| Crystal | Symmetry | Case | Theory | Remark | Result | experimental value |
|---|---|---|---|---|---|---|
| Zr2AuAg | P4/mmm, #123 | C_i⁰ center, supercell of 32 atoms | MS1 | - | average DOS within approximately ±0.4 eV of the Fermi level 0.942 states/eV per atom | - |
| FeCo5Ni12(100) surface | Cmmm, #65 | 10.4 Å thin film | DFT (r2SCAN) | - | average DOS within approximately ±0.2 eV of the Fermi level 0.898 states/eV per atom; electron spin polarization in an energy window around EF -74.26 %; largest local magnetic moment (spin contribution) 3.066 μB | - |
| ScIn4GaN6 | P3, #143 | - | hybrid DFT (HSE06) | - | calculated max. energy gap near EF 1.879 eV; calculated gap between the highest occupied and lowest unoccupied levels 1.879 eV | - |
| VAu(100) surface | P2_1/m, #11 | 8.2 Å thin film | DFT (LDA) | - | work function 4.79 eV | - |
| La3Cu4P4 | Immm, #71 | V_P⁰ center (5-fold site), 33-site supercell, all Δμ = 0 relative to the elemental phases | r²SCAN+SOC | doubtful: it includes the strain energy of another functional's geometry | defect formation energy 3.24 eV | - |
| La3Cu3Sb4 | I-43d | Ge substituting for Sb, 12.5% Ge | DFT (r2SCAN) | - | unit-cell parameter a 9.855 Å; mean dopant-site bond length (CN = 3) 2.587 Å; volumetric strain based on volume per atom -1.042 % | - |
| AsNbO4 | P-1, #2 | Nb_As⁰ center, supercell of 36 atoms | DD-r²SCANH | - | calculated max. energy gap near EF 2.217 eV; calculated gap between the highest occupied and lowest unoccupied levels 1.373 eV; cell spin magnetic moment 2 μB; largest local magnetic moment (spin contribution) 0.673 μB | - |
| Sc2ZrPd(110) surface | P4/mmm, #123 | 7.0 Å thin film | DFT-PBEsol | - | average DOS within approximately ±0.2 eV of the Fermi level 1.194 states/eV per atom | - |
| Zr4CuSe4S4(001) surface | F-43m, #216 | 15.6 Å thin film | DFT-PBEsol | - | surface energy 0.49 J/m2 | - |
| CsIF(110) surface | I4/mmm, #139 | 12.3 Å thin film | DFT-PBEsol | - | surface energy 0.07 J/m2 | - |
| Nb6VPd | I4/mmm, #139 | Ta_V center, 1-in-4 replacement | PET-OMat-S (machine-learned potential) | - | substitution energy -0.16 eV | - |
| MoVC2 | - | (10-10)-oriented film, ~10 Å thick, outermost C replaced by B | DFT-PBEsol | - | avg. NN distance rNN 2.059 Å; distance between the outermost atomic planes 8.936 Å; minimum distance d_min from a substitution site to any atom in the rest of the slab 2.111 Å | - |
| Sr2FeTaO6 | - | (010)-oriented film, roughly 11 angstroms thick | HISS | not the ground state | net magnetization 0.50 μB/atom | - |
| SnGe5S4Se8 | - | free-standing 2D crystal | hybrid DFT (HSE06) | - | E_vac − E_VBM 6.20 eV | - |
| La3BiO3 | C2/m | - | BEEF-vdW | doubtful: it includes the strain energy of another functional's geometry | formation energy from the elements -2.84 eV per atom | - |
| CsPO2H2 | Pnma | - | hybrid DFT (HSE06) | - | average volume per atom 19.6 Å³ per atom | volume = 18.31 Å³/atom (298 K, diffraction) |